Calculated properties

Compound; Symmetry; System; Method; Computed E_gap [eV]; observed
In₂CaSe₄; I422, tetragonal; -; GW (G0W0 from r2SCAN); 2.75; -
MgSc2Pd3; P4/mmm; at 10 GPa; r²SCAN; 0.00; -
Pd; Fm-3m; +1.6% biaxial strain in the (110) plane; PBEsol; 0.00; unstrained Pd (Fm-3m): band gap = 0 eV (a metal, no gap)
MgHg4S4Se; R3m; -; mBJ; 0.96; -
Zr₂HfN; C2, monoclinic; uniaxial strain ∥ [100]: +1%, transverse dimensions constant; PBEsol; 0.00; -
tetragonal LaOF; P4/nmm; -; r²SCAN; 5.05; -
C₂CdN₂S₂; P2₁/c, monoclinic; -; HSE06+D3(BJ); 4.18; -
HfZrCl4; Pm; -; r2SCAN+D3(BJ); 1.03; -
MgAgCsTe₂; I-4m2, tetragonal; +3% uniaxial strain parallel to [100]; B3LYP; 2.81; -
IrTiGe; P-6m2, hexagonal; uniaxial strain ∥ [0001]: +1.5%, transverse dimensions constant; optB88-vdW; 0.00; unstrained IrTiGe (Pnma): band gap = 0 eV (a metal, no gap)
RhNi3; I4/mmm; -; PBEsol; 0.00; -
MoW₂Ta₂N₅; P3m1, trigonal; uniaxial strain ∥ [0001]: +2.4%, transverse dimensions constant; HSE06; 0.00; -
Na2SrO2; P-3m1; -; mBEEF; 3.60; -
Hg₃ZnS₂Te₂; R3m, rhombohedral; -; HSE06; 0.00; -
GaInSe₂I₂; Cm, monoclinic; (010) in-plane biaxial strain of +1.5%; r2SCAN+D3(BJ); 1.52; -
CuZr₄Sc; P4/mmm, tetragonal; -; r²SCAN; 0.00; -
BiAlZn₂O₆; R3, rhombohedral; (11-20) in-plane biaxial strain of -3%; HSE06; 2.48; -
Ge₅Si₃; Pm, monoclinic; -; PBEsol0; 1.42; -
Ba₃SrAsBiO; Imm2, orthorhombic; -; WC; 0.41; -
KBC; P-6m2, hexagonal; -; HSE03; 0.50; -
RbCsTeF₆; P3, trigonal; (0001) in-plane biaxial strain of +1%; HSE06; 6.29; -
HfNbGe2; Imm2; -; LDA; 0.00; -
Y4InAl2N7; R3m; -; PBEsol0; 2.48; -
AgBaP; P-6m2, hexagonal; -; r²SCAN; 0.34; -